Relaxed structures from a DFT study of Pd on Ti's site in PbTiO3 (P4mm)

They can include metastable forms and reference structures, such as a clean host or a free molecule. Learned potentials proposed many of the starting structures, and made any amorphous part.

A periodic cell (O69Pb23PdTi22), relaxed in r2SCAN with forces of up to 0.14 eV/Å left:
115
Lattice="-11.5269 3.8423 0 0 -11.5269 4.4826 -3.8423 7.6846 8.9651" pbc="T T T"
Pb -0.05 -0.051 0.078
O -9.608 3.786 1.631
O -3.843 -1.935 1.669
O -9.604 -0.012 1.672
O -5.758 -0.005 1.675
O -1.936 -0.008 1.666
O -11.532 1.899 1.659
O -7.676 1.903 1.671
O -3.846 1.911 1.671
Ti -9.603 -1.923 2.148
Ti -5.758 -1.921 2.125
Ti -1.923 -1.926 2.125
Ti -9.604 1.902 2.117
Ti -5.76 1.918 2.136
Ti -1.939 1.924 2.123
O -9.604 5.764 3.739
O -5.733 -5.765 3.898
O -1.924 -5.761 3.883
O -9.606 -1.897 3.902
O -5.76 -1.92 3.885
O -1.924 -1.929 3.881
O -9.605 1.922 3.874
O -5.756 1.915 3.891
O -1.918 1.921 3.881
O -9.607 -5.766 4.028
Pb -11.473 3.901 4.498
Pb -7.738 3.905 4.501
Pb -7.63 -7.735 4.569
Pb -3.84 -7.68 4.579
Pb -11.579 -3.789 4.578
Pb -7.632 -3.783 4.582
Pb -3.828 -3.82 4.581
Pb -11.531 0.036 4.577
Pb -7.672 0.033 4.586
Pb -3.829 0.01 4.577
Pb -3.836 3.852 4.579
O -11.583 -5.764 6.116
O -7.623 -5.764 6.125
O -9.604 -3.779 6.126
O -11.517 1.94 6.14
O -13.434 3.857 6.134
O -9.603 3.866 6.122
O -5.764 3.856 6.136
O -11.507 5.769 6.119
O -7.701 5.771 6.123
O -13.435 7.682 6.141
O -5.741 -7.69 6.16
O -1.937 -7.669 6.164
O -3.833 -5.746 6.159
O -5.743 -3.823 6.164
O -1.92 -3.823 6.155
O -11.53 -1.894 6.157
O -7.67 -1.893 6.167
O -3.83 -1.897 6.156
O -9.605 0.019 6.156
O -5.752 0.016 6.154
O -7.689 1.938 6.152
O -3.836 1.934 6.151
Pd -9.604 -5.761 6.276
Ti -5.74 -5.751 6.61
Ti -1.917 -5.737 6.621
Ti -9.6 -1.89 6.609
Ti -5.744 -1.9 6.622
Ti -1.901 -1.894 6.603
Ti -9.606 1.94 6.602
Ti -5.768 1.943 6.595
Ti -13.438 5.765 6.592
Ti -9.608 5.766 6.633
Ti -5.767 5.767 6.585
O -5.775 5.76 8.345
O -5.757 -5.75 8.369
O -13.449 -1.885 8.377
O -9.609 -1.906 8.367
O -5.733 -1.897 8.38
O -13.432 1.945 8.364
O -9.621 1.943 8.361
O -5.761 1.933 8.357
O -13.432 5.751 8.353
O -9.614 5.758 8.386
O -13.435 9.569 8.358
Pb -11.47 -3.89 8.982
Pb -7.734 -3.886 8.985
Pb -3.844 3.825 9.049
Pb -3.832 -3.821 9.082
Pb -11.539 0.01 9.079
Pb -7.682 0 9.055
Pb -3.83 -0.009 9.078
Pb -11.544 3.827 9.084
Pb -7.684 3.833 9.057
Pb -11.531 7.672 9.058
Pb -7.69 7.683 9.056
O -3.835 -5.754 10.637
O -9.607 -3.855 10.605
O -5.765 -3.84 10.626
O -11.521 -1.918 10.624
O -7.691 -1.92 10.618
O -9.608 0.006 10.64
O -5.763 0 10.637
O -7.686 1.919 10.635
O -3.838 1.916 10.645
O -9.61 3.836 10.649
O -5.767 3.836 10.629
O -3.824 -1.919 10.696
O -13.443 0.023 10.695
O -11.546 1.925 10.702
O -13.447 3.823 10.701
O -11.529 5.759 10.652
Ti -13.433 -1.935 11.082
Ti -9.605 -1.927 11.069
Ti -5.781 -1.928 11.083
Ti -9.603 1.921 11.108
Ti -5.766 1.923 11.089
Ti -13.45 1.921 11.199
O -9.605 -1.935 12.829
O -5.801 -1.929 12.841

A periodic cell (O69Pb23PdTi22, charge +2), relaxed in r2SCAN:
115
Lattice="-11.5269 3.8423 0 0 -11.5269 4.4826 -3.8423 7.6846 8.9651" pbc="T T T"
Pb -11.544 3.824 0.138
O -3.821 -1.929 1.694
O -9.609 -0.005 1.678
O -5.752 -0.001 1.684
O -1.911 0.006 1.71
O -11.514 1.921 1.689
O -7.668 1.888 1.693
O -3.837 1.918 1.71
O -9.555 3.821 1.714
Ti -9.603 -1.902 2.145
Ti -5.735 -1.907 2.128
Ti -1.905 -1.917 2.149
Ti -9.595 1.926 2.156
Ti -5.752 1.927 2.164
Ti -1.923 1.93 2.173
O -5.67 -5.805 3.876
O -1.927 -5.773 3.879
O -9.637 -1.863 3.894
O -5.718 -1.894 3.889
O -1.885 -1.897 3.912
O -9.609 1.904 3.914
O -5.749 1.909 3.922
O -1.955 1.931 3.933
O -9.656 -5.826 4.013
Pb -7.614 -3.776 4.395
Pb -7.708 3.886 4.533
Pb -7.635 -7.758 4.558
Pb -3.843 -7.667 4.627
Pb -11.6 -3.794 4.577
Pb -3.781 -3.843 4.559
Pb -11.513 -0.002 4.606
Pb -3.854 -0.013 4.604
Pb -7.675 0.054 4.556
Pb -11.554 3.81 4.587
Pb -3.818 3.802 4.602
O -7.6 -5.73 5.921
O -9.559 -3.767 5.924
O -5.754 -3.829 5.998
O -7.666 -1.91 6.009
O -11.512 1.947 6.149
O -13.424 3.844 6.149
O -5.783 3.866 6.14
O -11.502 5.794 6.15
O -7.703 5.803 6.101
O -13.466 7.677 6.148
O -5.761 -7.672 6.219
O -1.949 -7.663 6.203
O -11.544 -5.708 6.217
O -3.847 -5.725 6.22
O -1.897 -3.838 6.183
O -11.511 -1.932 6.228
O -3.847 -1.928 6.237
O -9.586 -0.005 6.211
O -5.769 -0.014 6.223
O -7.686 1.937 6.171
O -3.844 1.931 6.156
O -9.587 3.87 6.152
Pd -9.532 -5.696 6.251
Ti -5.802 -1.971 6.546
Ti -5.775 -5.706 6.557
Ti -9.548 -1.939 6.555
Ti -1.915 -1.924 6.63
Ti -9.594 1.921 6.627
Ti -5.775 1.911 6.619
Ti -5.746 5.742 6.624
Ti -13.447 5.762 6.603
Ti -1.91 -5.752 6.67
Ti -9.626 5.734 6.662
O -9.244 -5.399 8.165
O -6.01 -5.488 8.314
O -9.35 -2.167 8.313
O -6.068 -2.248 8.306
O -13.434 9.585 8.342
O -13.441 -1.893 8.425
O -13.399 1.91 8.391
O -9.618 1.937 8.385
O -5.749 1.932 8.375
O -13.47 5.716 8.365
O -9.603 5.756 8.413
O -5.758 5.758 8.378
Pb -11.465 -3.882 8.991
Pb -7.671 -0.018 9.027
Pb -3.846 -3.846 9.056
Pb -11.555 0.027 9.088
Pb -3.789 0.021 9.101
Pb -11.522 3.822 9.108
Pb -7.667 3.837 9.076
Pb -3.83 3.843 9.063
Pb -11.527 7.68 9.087
Pb -7.674 7.7 9.092
Pb -7.686 -3.867 9.168
O -3.856 -5.728 10.637
O -9.556 -3.87 10.563
O -5.827 -3.853 10.603
O -11.499 -1.958 10.613
O -7.682 -1.992 10.591
O -9.573 -0.031 10.613
O -5.776 -0.04 10.63
O -7.664 1.906 10.616
O -3.839 1.886 10.621
O -3.847 -1.974 10.681
O -13.419 0.005 10.663
O -11.534 1.895 10.717
O -13.465 3.803 10.703
O -9.595 3.829 10.673
O -5.745 3.837 10.663
O -11.528 5.747 10.676
Ti -13.435 -1.942 11.07
Ti -9.61 -1.919 11.082
Ti -5.752 -1.918 11.12
Ti -9.568 1.907 11.091
Ti -5.763 1.922 11.084
Ti -13.451 1.894 11.181
O -9.591 -1.939 12.838
O -5.778 -1.928 12.872

A periodic cell (O69Pb23PdTi22, charge -4), relaxed in r2SCAN:
115
Lattice="-11.5269 3.8423 0 0 -11.5269 4.4826 -3.8423 7.6846 8.9651" pbc="T T T"
Pb -11.439 3.876 0.127
O -3.846 -1.956 1.645
O -9.586 -0.029 1.626
O -3.84 1.887 1.641
O -9.62 3.654 1.604
O -5.733 -0.018 1.655
O -1.932 -0.031 1.728
O -11.537 1.829 1.742
O -7.65 1.864 1.739
Ti -9.599 -1.91 2.102
Ti -5.76 -1.924 2.114
Ti -1.916 -1.937 2.12
Ti -5.755 1.909 2.142
Ti -1.96 1.917 2.14
Ti -9.599 1.886 2.153
O -5.712 -5.774 3.849
O -9.583 -5.748 3.801
O -1.964 -5.738 3.88
O -1.967 -1.966 3.88
O -5.741 -1.902 3.868
O -9.595 -1.848 3.85
O -5.699 1.861 3.901
O -2.002 1.904 3.932
O -9.6 1.951 3.939
Pb -11.51 3.893 4.515
Pb -7.757 3.878 4.522
Pb -3.859 -7.676 4.591
Pb -11.457 -3.868 4.599
Pb -3.876 -3.831 4.6
Pb -11.555 0.021 4.607
Pb -7.677 -0.009 4.604
Pb -3.829 0 4.596
Pb -3.847 3.831 4.621
O -9.138 5.746 4.554
Pb -7.787 -7.576 4.715
Pb -7.794 -3.961 4.713
O -11.728 -5.754 5.899
O -3.844 -5.749 6.148
O -9.637 -3.663 6.062
O -9.603 0.013 6.12
O -5.699 -7.709 6.246
O -1.962 -7.667 6.226
O -7.523 -5.77 6.152
O -5.727 -3.819 6.246
O -1.977 -3.831 6.159
O -7.664 -1.861 6.221
O -3.848 -1.913 6.173
O -11.569 -1.848 6.188
O -5.734 0.004 6.16
O -7.678 1.882 6.206
O -3.847 1.921 6.178
O -13.489 3.827 6.241
O -9.616 3.793 6.245
O -5.743 3.84 6.214
O -11.547 5.752 6.156
O -13.485 7.68 6.2
O -11.55 1.841 6.276
O -7.616 5.788 6.529
Ti -1.942 -5.752 6.629
Ti -9.617 -1.898 6.623
Ti -9.616 1.915 6.636
Ti -5.778 1.924 6.624
Ti -13.442 5.757 6.618
Ti -9.575 5.765 6.565
Ti -5.758 -5.765 6.685
Ti -5.758 -1.912 6.65
Ti -1.927 -1.918 6.661
Ti -5.747 5.753 6.7
Pd -10.332 -5.769 7.404
O -9.638 -1.958 8.405
O -13.487 -1.883 8.389
O -5.725 -1.869 8.409
O -13.486 1.903 8.425
O -9.592 1.89 8.401
O -5.768 1.901 8.382
O -9.669 5.74 8.393
O -13.412 5.767 8.379
O -13.469 9.541 8.37
O -5.823 -5.762 8.471
O -5.655 5.733 8.47
Pb -11.497 -3.897 8.995
Pb -7.742 -3.925 9.016
Pb -11.481 3.888 9.024
Pb -7.699 3.862 9.034
Pb -11.483 7.686 9.036
Pb -7.674 7.658 9.037
Pb -3.875 -3.864 9.095
Pb -11.527 -0.03 9.076
Pb -7.691 -0.018 9.061
Pb -3.858 0.004 9.063
Pb -3.835 3.857 9.058
O -3.831 -5.76 10.645
O -7.699 -1.896 10.647
O -3.853 -1.887 10.634
O -13.477 0.003 10.629
O -9.591 0.003 10.621
O -5.775 0.01 10.625
O -11.519 1.909 10.604
O -7.688 1.913 10.61
O -3.848 1.918 10.646
O -9.606 3.836 10.614
O -5.788 3.817 10.621
O -13.435 3.856 10.604
O -11.514 5.763 10.623
O -9.639 -3.802 10.733
O -5.737 -3.846 10.688
O -11.531 -1.842 10.73
Ti -13.444 1.93 11.012
Ti -13.434 -1.938 11.102
Ti -9.613 -1.915 11.129
Ti -5.799 -1.933 11.079
Ti -9.603 1.915 11.064
Ti -5.775 1.925 11.089
O -5.864 -1.919 12.822
O -9.559 -1.919 12.89

A periodic cell (O69Pb23PdTi22, charge -3, atomic moments summing to 0.9 μB), relaxed in r2SCAN:
115
Lattice="-11.5269 3.8423 0 0 -11.5269 4.4826 -3.8423 7.6846 8.9651" pbc="T T T"
Pb -11.474 3.86 0.113
O -3.864 1.889 1.64
O -3.859 -1.945 1.666
O -9.601 -0.021 1.652
O -5.761 -0.012 1.669
O -1.949 -0.031 1.694
O -11.548 1.841 1.721
O -7.684 1.895 1.747
O -9.672 3.708 1.686
Ti -9.606 -1.91 2.123
Ti -5.775 -1.926 2.131
Ti -1.925 -1.925 2.125
Ti -5.777 1.918 2.146
Ti -1.989 1.917 2.116
Ti -9.621 1.906 2.179
O -9.596 -5.742 3.81
O -5.738 -5.763 3.869
O -1.966 -5.745 3.889
O -9.606 -1.875 3.875
O -5.765 -1.91 3.887
O -1.932 -1.923 3.89
O -5.721 1.876 3.904
O -1.979 1.906 3.894
O -9.636 1.932 3.956
Pb -7.748 3.909 4.536
O -9.193 5.756 4.493
Pb -3.883 -7.672 4.587
Pb -11.478 -3.861 4.591
Pb -3.888 -3.839 4.601
Pb -11.552 0.004 4.602
Pb -7.692 -0.019 4.611
Pb -3.849 0.002 4.577
Pb -11.523 3.843 4.601
Pb -3.862 3.832 4.603
Pb -7.816 -3.961 4.746
Pb -7.821 -7.557 4.754
O -11.748 -5.761 5.864
O -9.676 -3.711 6.146
O -9.623 0.007 6.144
O -5.714 -7.697 6.243
O -1.97 -7.668 6.196
O -7.533 -5.759 6.19
O -3.844 -5.744 6.155
O -5.724 -3.818 6.241
O -1.969 -3.827 6.172
O -11.571 -1.859 6.181
O -7.687 -1.887 6.234
O -3.847 -1.893 6.169
O -5.752 0.004 6.162
O -11.55 1.896 6.206
O -7.687 1.89 6.203
O -3.844 1.918 6.171
O -13.451 3.837 6.173
O -9.62 3.799 6.242
O -5.749 3.838 6.202
O -11.542 5.754 6.155
O -13.446 7.68 6.151
O -7.624 5.781 6.44
Ti -1.94 -5.765 6.627
Ti -9.635 -1.915 6.648
Ti -5.769 -1.913 6.645
Ti -1.94 -1.925 6.639
Ti -9.608 1.908 6.632
Ti -5.783 1.926 6.622
Ti -13.448 5.76 6.608
Ti -9.579 5.764 6.565
Ti -5.758 -5.761 6.688
Ti -5.748 5.754 6.684
Pd -10.331 -5.772 7.312
O -13.46 -1.926 8.39
O -9.665 -1.941 8.424
O -5.73 -1.877 8.403
O -13.482 1.917 8.4
O -9.611 1.887 8.396
O -5.773 1.906 8.38
O -13.432 5.768 8.365
O -9.66 5.751 8.379
O -13.454 9.562 8.365
O -5.804 -5.761 8.475
O -5.692 5.732 8.451
Pb -7.743 -3.939 9.019
Pb -11.499 3.884 9.034
Pb -7.706 3.858 9.047
Pb -7.702 7.652 9.036
Pb -3.883 -3.853 9.094
Pb -11.509 -3.848 9.084
Pb -11.531 -0.013 9.067
Pb -7.698 -0.016 9.069
Pb -3.867 0.009 9.07
Pb -3.848 3.851 9.076
Pb -11.508 7.701 9.054
O -3.857 -1.897 10.632
O -13.468 0.001 10.632
O -9.619 0.006 10.638
O -5.78 0.008 10.633
O -11.531 1.922 10.61
O -7.702 1.911 10.623
O -9.616 3.839 10.625
O -5.8 3.823 10.636
O -13.45 3.86 10.611
O -11.529 5.763 10.631
O -3.828 -5.775 10.651
O -9.639 -3.804 10.731
O -5.739 -3.849 10.682
O -11.539 -1.897 10.66
O -7.709 -1.901 10.65
O -3.856 1.923 10.654
Ti -13.451 1.938 11.024
Ti -13.446 -1.92 11.097
Ti -9.614 -1.905 11.128
Ti -5.804 -1.931 11.081
Ti -9.62 1.922 11.083
Ti -5.785 1.924 11.098
O -5.864 -1.918 12.823
O -9.603 -1.905 12.887

A periodic cell (O69Pb23PdTi22, charge -1, atomic moments summing to 1 μB), relaxed in r2SCAN with forces of up to 0.12 eV/Å left:
115
Lattice="-11.5269 3.8423 0 0 -11.5269 4.4826 -3.8423 7.6846 8.9651" pbc="T T T"
Pb -11.536 3.831 0.11
O -3.844 -1.935 1.663
O -9.602 -0.014 1.664
O -5.757 -0.009 1.667
O -1.939 -0.01 1.674
O -11.529 1.895 1.674
O -7.676 1.897 1.676
O -3.847 1.909 1.664
O -9.606 3.77 1.688
Ti -9.606 -1.929 2.116
Ti -5.761 -1.924 2.118
Ti -1.92 -1.925 2.125
Ti -9.601 1.898 2.137
Ti -5.761 1.917 2.131
Ti -1.939 1.919 2.138
O -9.608 -5.77 3.849
O -5.765 -5.764 3.877
O -1.919 -5.77 3.883
O -9.603 -1.93 3.874
O -5.769 -1.93 3.877
O -1.93 -1.937 3.88
O -9.605 1.912 3.898
O -5.754 1.908 3.885
O -1.921 1.918 3.9
O -9.612 5.762 4.158
Pb -11.433 3.936 4.523
Pb -7.763 3.934 4.53
Pb -7.676 -7.697 4.598
Pb -3.843 -7.685 4.579
Pb -11.538 -3.835 4.596
Pb -7.675 -3.83 4.599
Pb -3.838 -3.832 4.579
Pb -11.531 0.023 4.578
Pb -7.675 0.021 4.58
Pb -3.825 0.002 4.579
Pb -3.837 3.848 4.58
O -3.835 -5.754 6.147
O -1.924 -3.832 6.147
O -3.835 -1.909 6.147
O -9.605 0.005 6.147
O -5.754 0.008 6.145
O -3.847 1.927 6.146
O -5.742 -7.691 6.165
O -1.939 -7.679 6.157
O -11.595 -5.767 6.167
O -7.614 -5.764 6.18
O -9.605 -3.774 6.172
O -5.743 -3.831 6.161
O -11.53 -1.901 6.156
O -7.673 -1.9 6.157
O -11.519 1.922 6.156
O -7.688 1.922 6.151
O -9.602 3.832 6.181
O -13.447 3.852 6.153
O -5.758 3.854 6.152
O -11.539 5.766 6.182
O -7.667 5.771 6.178
O -13.446 7.681 6.151
Pd -9.606 -5.765 6.424
Ti -5.745 -5.759 6.625
Ti -1.917 -5.753 6.61
Ti -9.6 -1.901 6.619
Ti -5.754 -1.909 6.612
Ti -1.903 -1.902 6.597
Ti -9.603 1.919 6.611
Ti -5.776 1.941 6.592
Ti -13.457 5.766 6.609
Ti -9.603 5.769 6.58
Ti -5.748 5.769 6.605
O -9.603 5.765 8.348
O -5.753 -5.76 8.387
O -13.453 -1.907 8.364
O -9.603 -1.911 8.381
O -5.75 -1.901 8.366
O -13.438 1.934 8.357
O -9.603 1.915 8.371
O -5.769 1.931 8.353
O -13.459 5.765 8.369
O -5.745 5.766 8.368
O -13.436 9.597 8.353
Pb -11.44 -3.925 9.008
Pb -7.767 -3.919 9.011
Pb -3.848 0.003 9.049
Pb -11.522 3.848 9.041
Pb -7.688 3.842 9.047
Pb -11.52 7.674 9.047
Pb -7.69 7.673 9.05
Pb -3.852 -3.839 9.053
Pb -11.528 -0.013 9.053
Pb -7.68 -0.008 9.058
Pb -3.844 3.837 9.055
O -3.831 -5.759 10.63
O -5.759 -3.844 10.632
O -11.518 -1.914 10.634
O -7.69 -1.916 10.636
O -3.846 -1.918 10.619
O -13.446 -0.001 10.618
O -9.605 0.006 10.635
O -5.765 0.001 10.631
O -11.526 1.924 10.621
O -7.686 1.922 10.633
O -3.846 1.918 10.635
O -13.447 3.842 10.617
O -9.608 3.84 10.627
O -5.77 3.836 10.63
O -11.525 5.76 10.63
O -9.605 -3.824 10.664
Ti -13.429 -1.933 11.075
Ti -9.606 -1.91 11.095
Ti -5.776 -1.933 11.076
Ti -13.45 1.917 11.06
Ti -9.609 1.922 11.084
Ti -5.767 1.92 11.089
O -5.769 -1.931 12.835
O -9.612 -1.91 12.857

A periodic cell (O69Pb23PdTi22, charge +1, atomic moments summing to 0.9 μB), relaxed in r2SCAN:
115
Lattice="-11.5269 3.8423 0 0 -11.5269 4.4826 -3.8423 7.6846 8.9651" pbc="T T T"
Pb -0.046 -0.053 0.08
O -9.609 3.791 1.64
O -3.841 -1.931 1.679
O -9.602 -0.007 1.679
O -5.757 0 1.685
O -1.931 -0.01 1.666
O -11.531 1.9 1.671
O -7.674 1.908 1.681
O -3.844 1.914 1.688
Ti -5.756 -1.916 2.129
Ti -1.923 -1.921 2.132
Ti -9.603 1.912 2.13
Ti -1.935 1.924 2.126
Ti -9.601 -1.915 2.16
Ti -5.759 1.923 2.151
O -9.625 5.813 3.729
O -5.726 -5.768 3.904
O -1.93 -5.757 3.889
O -9.606 -1.882 3.915
O -5.753 -1.914 3.891
O -1.922 -1.921 3.889
O -9.603 1.925 3.889
O -5.771 1.924 3.908
O -1.902 1.918 3.883
O -9.599 -5.777 4.033
Pb -11.477 3.898 4.529
Pb -7.63 -7.727 4.579
Pb -3.841 -7.673 4.589
Pb -11.582 -3.779 4.574
Pb -7.625 -3.779 4.585
Pb -3.829 -3.822 4.594
Pb -11.53 0.033 4.588
Pb -7.671 0.027 4.597
Pb -3.829 0.008 4.591
Pb -7.715 3.881 4.552
Pb -3.825 3.852 4.59
O -11.583 -5.759 6.096
O -7.624 -5.752 6.13
O -9.61 -3.776 6.108
O -13.43 3.86 6.137
O -9.602 3.868 6.138
O -5.766 3.857 6.134
O -11.502 5.768 6.137
O -7.7 5.775 6.143
O -13.433 7.679 6.144
O -5.742 -7.688 6.17
O -1.934 -7.666 6.168
O -3.835 -5.745 6.171
O -5.74 -3.818 6.17
O -1.923 -3.819 6.16
O -11.535 -1.888 6.162
O -7.669 -1.894 6.179
O -3.83 -1.888 6.161
O -9.602 0.021 6.171
O -5.754 0.019 6.159
O -11.516 1.943 6.153
O -7.686 1.945 6.153
O -3.833 1.937 6.163
Pd -9.606 -5.753 6.268
Ti -5.74 -5.749 6.625
Ti -1.918 -5.738 6.63
Ti -9.604 -1.892 6.611
Ti -5.745 -1.9 6.631
Ti -1.905 -1.895 6.61
Ti -9.607 1.937 6.616
Ti -5.761 1.939 6.603
Ti -13.436 5.766 6.605
Ti -5.763 5.769 6.588
Ti -9.604 5.761 6.657
O -5.752 -5.747 8.384
O -13.447 -1.886 8.388
O -9.615 -1.93 8.371
O -5.728 -1.902 8.39
O -13.438 1.947 8.371
O -9.616 1.942 8.375
O -5.763 1.934 8.365
O -13.43 5.75 8.368
O -9.612 5.758 8.412
O -5.767 5.757 8.35
O -13.426 9.561 8.362
Pb -11.458 -3.906 8.997
Pb -7.735 -3.894 9.002
Pb -3.829 -3.824 9.096
Pb -11.537 0.006 9.094
Pb -7.679 0.001 9.068
Pb -3.827 -0.008 9.1
Pb -11.541 3.825 9.105
Pb -7.68 3.837 9.072
Pb -3.837 3.829 9.061
Pb -11.531 7.68 9.077
Pb -7.69 7.693 9.068
O -3.831 -5.759 10.643
O -9.606 -3.862 10.608
O -5.759 -3.841 10.628
O -11.517 -1.916 10.629
O -7.69 -1.925 10.618
O -9.602 0.003 10.64
O -5.764 -0.001 10.638
O -7.683 1.918 10.637
O -5.766 3.837 10.635
O -3.824 -1.919 10.704
O -13.44 0.018 10.694
O -11.542 1.922 10.711
O -3.837 1.918 10.654
O -13.445 3.825 10.714
O -9.606 3.836 10.657
O -11.529 5.761 10.665
Ti -13.426 -1.94 11.085
Ti -9.604 -1.927 11.071
Ti -5.782 -1.93 11.086
Ti -9.6 1.924 11.113
Ti -5.765 1.927 11.093
Ti -13.448 1.918 11.201
O -9.607 -1.937 12.833
O -5.81 -1.934 12.845

A periodic cell (O36Pb12PdTi11, charge -2), relaxed in r2SCAN with forces of up to 0.10 eV/Å left:
60
Lattice="7.6846 -3.8423 4.4826 3.8423 7.6846 -4.4826 -3.8423 7.6846 4.4826" pbc="T T T"
Pb 3.839 7.678 -4.397
O 3.847 5.739 -2.816
Ti 5.776 5.747 -2.333
O 1.904 1.909 -0.781
O 1.92 5.723 -0.641
O 5.759 5.77 -0.561
O 1.952 9.617 -0.59
Pb 0.015 3.822 0.105
Pb 3.819 3.846 0.127
Pb 7.71 3.839 0.089
Pb 0.021 7.669 0.069
Pb 3.965 7.807 0.093
Pb 7.586 7.787 0.101
O 5.746 9.601 0.052
Pb 3.948 11.426 0.097
Pb 0.006 11.563 0.053
O 0.005 9.606 1.588
O 1.91 -0.084 1.7
O 5.781 0.006 1.662
O -0.083 1.922 1.685
O 3.911 1.919 1.714
O 7.685 1.912 1.652
O 5.785 3.838 1.678
O 9.585 3.841 1.673
O 1.918 3.925 1.691
O 0.014 5.783 1.656
O 3.856 5.774 1.695
O 7.676 5.76 1.679
O 1.913 7.7 1.67
O 1.908 11.521 1.686
O 5.773 7.646 1.816
O 3.793 9.607 1.812
Pd 1.912 1.921 1.914
Ti 5.765 1.916 2.134
Ti 9.614 1.919 2.082
Ti 1.932 5.788 2.135
Ti 9.598 5.784 2.122
Ti 1.889 9.613 2.146
Ti 5.772 9.615 2.089
Ti 5.763 5.742 2.164
O 5.794 -1.878 3.914
O 5.761 1.898 3.903
O 5.772 5.724 3.926
O -1.87 5.791 3.902
O 1.899 5.763 3.9
O 1.857 9.613 3.91
O 5.785 9.638 3.927
Pb 3.848 7.706 4.536
Pb 3.724 3.726 4.552
Pb -0.035 7.686 4.607
O 5.772 3.812 6.082
O 3.817 5.766 6.078
O 5.757 7.692 6.066
O 5.756 0.024 6.175
O 0.013 5.757 6.194
O 3.89 1.93 6.271
O 1.923 3.89 6.277
Ti 5.743 5.742 6.45
Ti 5.794 1.923 6.622
Ti 1.923 5.792 6.632

A periodic cell (O36Pb12PdTi11, charge +2), relaxed in HSE06 with forces of up to 0.12 eV/Å left:
60
Lattice="7.6846 -3.8423 4.4826 3.8423 7.6846 -4.4826 -3.8423 7.6846 4.4826" pbc="T T T"
Pb 3.802 7.667 -4.277
O 3.824 5.73 -2.748
Ti 5.791 5.753 -2.349
O 5.816 5.751 -0.631
O 1.914 5.858 -0.577
O 1.877 9.599 -0.555
O 1.85 1.855 -0.441
Pb 3.906 3.896 -0.072
Pb 7.706 3.857 0.126
Pb 3.81 7.681 0.087
Pb 7.608 7.72 0.116
Pb 3.938 11.459 0.057
Pb -0.092 3.847 0.173
Pb -0.046 7.676 0.185
Pb 0.022 11.534 0.232
O 3.914 1.92 1.44
O 5.738 3.84 1.536
O 1.939 3.915 1.452
O 3.858 5.77 1.502
O 1.991 -0.022 1.722
O 5.765 -0.023 1.736
O -0.03 2.01 1.744
O 9.604 3.855 1.74
O 1.964 7.663 1.698
O 3.877 9.627 1.667
O 1.873 11.492 1.706
O 7.65 1.935 1.77
Pd 1.996 1.998 1.802
O 7.631 5.727 1.792
O -0.028 5.772 1.771
O 5.756 7.665 1.769
O -0.07 9.528 1.802
Ti 5.725 1.989 2.112
Ti 1.99 5.732 2.086
Ti 5.694 5.674 2.119
Ti 9.565 1.947 2.194
Ti 9.547 5.766 2.209
Ti 5.733 9.538 2.218
Ti 1.951 9.584 2.152
Ti -1.935 9.599 2.281
O 2.327 2.323 3.692
O 5.467 2.221 3.824
O 5.351 5.343 3.82
O 2.218 5.513 3.799
O 5.738 -1.953 3.89
O -2 5.71 3.926
O 2.008 9.562 3.861
O 5.751 9.599 3.934
Pb 0.04 7.624 4.614
Pb 3.838 7.652 4.673
Pb 3.827 3.804 4.779
O 3.8 1.953 6.107
O 1.989 3.804 6.079
O 0.034 5.675 6.137
O 5.675 0.021 6.181
O 5.644 3.823 6.18
O 3.834 5.669 6.157
O 5.705 7.625 6.306
Ti 5.755 1.881 6.694
Ti 1.897 5.768 6.659

A periodic cell (O36Pb12PdTi11), relaxed in HSE06 with forces of up to 0.37 eV/Å left:
60
Lattice="7.6846 -3.8423 4.4826 3.8423 7.6846 -4.4826 -3.8423 7.6846 4.4826" pbc="T T T"
Pb 3.796 7.639 -4.34
O 3.828 5.737 -2.783
Ti 5.784 5.732 -2.37
O 1.911 5.787 -0.6
O 5.79 5.758 -0.646
O 1.901 9.626 -0.636
O 1.909 1.906 -0.474
Pb 3.891 7.756 0.046
Pb 7.624 7.759 0.043
Pb -0.061 3.896 0.129
Pb 3.882 3.897 0.109
Pb 7.689 3.854 0.139
Pb 3.909 11.459 0.051
Pb -0.026 7.712 0.166
Pb -0.009 11.493 0.176
O 1.919 -0.054 1.639
O -0.053 1.925 1.649
O 3.893 1.911 1.624
O 1.925 3.893 1.626
O 3.862 5.784 1.638
O 5.772 7.712 1.624
O 3.862 9.604 1.638
O 5.772 -0.021 1.688
O 7.681 1.903 1.695
O 9.587 3.834 1.689
O 5.775 3.853 1.664
O -0.012 5.783 1.687
O 7.678 5.775 1.659
O 1.92 7.698 1.665
O 1.917 11.506 1.685
Pd 1.924 1.921 1.769
O -0.024 9.597 1.751
Ti 5.772 1.929 2.126
Ti 1.946 5.79 2.102
Ti 5.77 5.781 2.117
Ti 9.571 5.782 2.123
Ti 1.935 9.597 2.145
Ti 9.595 1.918 2.166
Ti 5.766 9.601 2.156
O 1.942 1.936 3.695
O 5.752 1.944 3.85
O 1.959 5.765 3.828
O 5.773 5.793 3.832
O 5.739 -1.952 3.861
O -1.948 5.732 3.873
O 1.978 9.591 3.862
O 5.766 9.58 3.875
Pb 3.799 3.8 4.567
Pb 0.057 7.622 4.601
Pb 3.861 7.643 4.655
O 3.827 1.932 6.134
O 1.926 3.821 6.133
O 0.016 5.737 6.137
O 5.746 0.022 6.15
O 5.755 3.861 6.224
O 3.857 5.747 6.222
O 5.748 7.65 6.241
Ti 5.75 1.92 6.639
Ti 1.924 5.747 6.629
Ti 5.743 5.741 6.731
